platinum digermanide in Fm-3m, No. 225 / r²SCAN, for the best-conducting or the mean polarisation (remark: above a zero of ε1 at 1.79 eV that is too damped to count) / energy ħω_pl of the lowest plasma resonance (highest-conductivity or mean polarisation) 19.44 eV
NiAs-type scandium monotelluride in P63/mmc, No. 194 / r2SCAN / net magnetization 0.00 Bohr magnetons per atom
Si7AsH7 in Pm, No. 6 / r²SCAN+rVV10 / electron DOS mass 1.35 m0 / electron effective mass in the lightest direction 0.19 m0 / heaviest principal electron mass 1.57 m0 / CB to CB+1 separation ΔE at the CBM k-point 0.71 eV / m*_DOS,h 1.24 m0 / minimum eigenvalue of the hole effective-mass tensor 0.27 m0
Zn14As2S17 in Cm, No. 8 / r2SCAN / calculated E_gap 1.90 eV
strontium metaborate in C2/c, No. 15 / r2SCAN / crystal density 3.35 g cm⁻³ / formation energy ΔEcp relative to the most competing phases 10 meV per atom / cohesive energy 6.56 eV per atom
Cu2TlIn6Bi intermetallic in P4mm, No. 99 / r²SCAN with the coupling to phonons / electronic specific heat coefficient γ calculated with r2SCAN 18.17 mJ/(mol K²)
Ta8Ni8GeSi7 in Pm / r2SCAN / bulk elastic modulus 235 GPa
CsInBr3 (cesium indium bromide) in P21/c, No. 14 / r²SCAN+rVV10 / mean atomic volume 40.5 Å3/atom
KSb3Te2 in P-3m1, No. 164, gap: HSE06, wavelength: 589, thickness: 30 / r2SCAN / calculated Kane energy EP of the lowest direct interband transition 2.60 eV
Ba3Ni4P4H2 in P4/mmm / r2SCAN / ωp,mid/ωp,min 16.3
cesium dihydrogen arsenate in Fdd2, No. 43 / r2SCAN / mean atomic volume 16.0 Å3/atom; vs lab value: volume = 15.72 Å³/atom (diffraction)
KCaPt6B2 (potassium calcium platinum boride) in P6/mmm, No. 191 / r2SCAN / net magnetization 0.00 Bohr magnetons per atom
LuIrSn in P-62m / r²SCAN+rVV10, from the optical spectrum / ħω_p (Drude) 3.84 eV
Cs2LiInBi2 intermetallic in Ibam, No. 72 / r²SCAN+rVV10 / mean atomic volume 38.1 Å3/atom
I-AuBr in I41/amd / r²SCAN+D4 / mh* along the heaviest direction 2.69 m0 / m*_DOS,h 1.20 m0 / vertical energy spacing from the valence band edge to the next band below 0.56 eV / minimum splitting between the top two valence bands near the VBM 0.47 eV
Ti3Be4B4 (titanium beryllium boride) in I4/mmm, No. 139 / PBEsol / net magnetization 0.00 Bohr magnetons per atom
Ca3SbH(BH4)2 in P21, No. 4 / r2SCAN / mean atomic volume 13.3 Å3/atom
BaSnS2 (barium tin sulfide) in P21/c, No. 14 / r2SCAN / high-frequency relative permittivity 6.48
LiInRh4O8 in F-43m / r2SCAN / net magnetization 0.00 Bohr magnetons per atom
double perovskite Cs2InSbCl6 / a calculation of effective masses (r²SCAN on HSE06's structure, without spin-orbit coupling) / minimum eigenvalue of the hole effective-mass tensor 0.13 m0 / mh* along the heaviest direction 0.13 m0 / smallest vertical gap to the next band up among states near the conduction band edge 0.00 eV / magnitude of the exchange splitting of the conduction band edge 0.00 eV / magnitude of the exchange splitting of the valence band edge 0.00 eV / mean m* of the heavier charge carrier (r²SCAN) 0.39 m0
Zr5TlSb2 (zirconium thallium antimonide) in I4/mcm, No. 140 / r²SCAN+rVV10 / E_f -0.64 eV per atom
Na2Sr2Ti4VSi2O16(PO4) in C2, No. 5 / GW (G₀W₀@r²SCAN) / calculated E_gap 5.16 eV
Ag4PbSI4 in P3m1 / r2SCAN / E_f -0.35 eV per atom
WMoB4 (tungsten molybdenum boride) in P-6m2, No. 187 / r2SCAN / E_f -0.36 eV per atom
NaPdIn4 intermetallic in Pmma, No. 51 / PBEsol / PBEsol orientation-averaged coefficient of linear thermal expansion α at 300 K in the full quasiharmonic approximation 27.3 ppm/°C / proportion of the expansion from γ > 0 modes offset by γ < 0 modes at 300 K in PBEsol 0.0 %
TlGeBrF2 in P21/m, No. 11 / r²SCAN+rVV10 / crystal density 5.60 g cm⁻³ / formation energy ΔEcp relative to the most competing phases 61 meV per atom / cohesive energy 3.62 eV per atom
AgCdGaTe3 (silver cadmium gallium telluride) in Cm, No. 8 / HSE06+D3 / calculated E_gap 0.84 eV
K2PdH3 (potassium palladium hydride) in Immm, No. 71 / r²SCAN+rVV10 / crystal density 3.14 g cm⁻³ / formation energy ΔEcp relative to the most competing phases 34 meV per atom / cohesive energy 2.51 eV per atom / density of states at the Fermi energy 0.14 per eV per atom
MoGa3Ge (molybdenum gallium germanide) in R-3m, No. 166 / r2SCAN / net magnetization 0.00 Bohr magnetons per atom
KNaGa2Se4 (potassium sodium gallium selenide) in I422, No. 97 / r²SCAN+rVV10 / E_f -1.04 eV per atom
AcAl2Si2 (actinium aluminum silicide) in I4/mmm, No. 139, wavelength: 555, thickness: 10 / PBEsol, for the best-conducting or the mean polarisation / energy ħω_pl of the lowest plasma resonance (highest-conductivity or mean polarisation) 13.62 eV
Ba3SnN (barium tin nitride) in P63/mmc, No. 194 / r²SCAN+rVV10 / largest principal plasma frequency 2.33 eV / maximum-to-median ratio of the three principal plasma frequencies 1.0